DFT results

crystal, symmetry, case, functional, remark, result, expt.
Cl₄MnSr, No. 10, on the lattice of CaMnCl4, LDA, -, largest spin moment on one atom 4.394 μB, -
VSn4Te10, P-3m1, -1% uniaxial strain along [11-20], PBEsol+DMFT, -, largest lasting moment of a d shell in the paramagnet 2.519 μB; largest instantaneous moment of a d shell 2.834 μB, -
C₂₂H₁₂N₂O₂S, No. 2, at 1 GPa, PBEsol+D3(BJ), doubtful, mean electron mass 4.23 electron masses, -
O₃PbZr, No. 148, "+1.5% uniaxial strain along [0001], other dimensions held", PBEsol, doubtful: it relaxed to a cell whose proportions differ from the given one's by over 8%, "hole mass (harmonic mean over directions) 0.978 m_e; energy relative to the unstrained cell -0.056 meV/atom; uniaxial stress, positive in tension 0.252 GPa", -
AlNbRu, No. 38, -, SCAN, -, volume 15.3 Å³ per atom, -
α-N, No. 205, started as Pa-3, DSH, -, theoretical band gap 15.03 eV, "N2 (Pa-3): optical gap = 8.5 eV (film, 6 K, VUV absorption)"
C₁₆H₁₆N₂Te₄, No. 2, -, HSE06+D3(BJ), doubtful: it includes the strain energy of another functional's geometry, energy of formation 0.14 eV per atom, -
IrPtW₂, No. 47, -, r2SCAN, -, theoretical band gap 0.00 eV, -
Al₄NbPt₂Ta₂, No. 21, at 4 GPa, PBEsol, -, volume 15.7 Å³ per atom, -
Pb3MgHg2Te6, Cmmm, -, PBEsol, -, density of states within about 0.4 eV of the Fermi level 0.301 states/eV per atom, -
TaNiGe, P-62m, -, HSE06, -, density of states within about 0.2 eV of the Fermi level 0.379 states/eV per atom, -
Ag₆Ge₂O₇, No. 4, -1% uniaxial strain along [001], r2SCAN, -, theoretical band gap 0.31 eV, -
CI₄, No. 121, -0.8% uniaxial strain along [110], HSE06+D3, -, volume 40.5 Å³ per atom, -
NbO₅Ta, No. 71, -, PBEsol, -, volume 13.8 Å³ per atom, -
Ga₂S₂Te, No. 109, +0.5% uniaxial strain along [100], HSE06, doubtful: the cell may not be fully relaxed, "energy relative to the unstrained cell -0.002 meV/atom; uniaxial stress, positive in tension 0.244 GPa", -
Ba2ZnO3, P-3m1, -, SevenNet-0+D3(BJ) (machine-learned potential), -, lowest optical phonon at the zone centre (negative if imaginary) -106.3 cm⁻¹, -
MnFe15, Pm-3m, -, r2SCAN, -, density of states within about 0.4 eV of the Fermi level 0.794 states/eV per atom; spin polarisation near the Fermi level -64.72 %; largest spin moment on one atom 3.488 μB, -
IrRu₅W₂, No. 38, -, r2SCAN, -, elastic Debye temperature 485.3 K, -
Sn₂Sr, No. 12, -, PET-OMAD-S (machine-learned potential), -, energy of formation -0.55 eV per atom, -
C₁₀H₆Ga₂F₄N₄, No. 12, +1.5% uniaxial strain along [001], HISS, -, theoretical band gap 5.44 eV, -
GaPd₆Zr, No. 65, P4/mmm order, PBEsol, doubtful: it relaxed to a cell whose proportions differ from the given one's by over 8%, density of states within about 0.4 eV of the Fermi level 0.451 states/eV per atom, -
C2H6Cl5SeTa, Cmc21, -1% biaxial strain in the (001) plane, r2SCAN+D3(BJ), -, theoretical band gap 2.49 eV, -
Pb₄Se₅Sn, No. 166, -, r2SCAN, -, energy of formation -0.62 eV per atom, -
MnZn₁₂, No. 204, on the lattice of MnAl12, r2SCAN, -, mean distance to the nearest neighbour 2.686 Å; mean distance from the Zn site to its 11 nearest neighbours 2.766 Å, -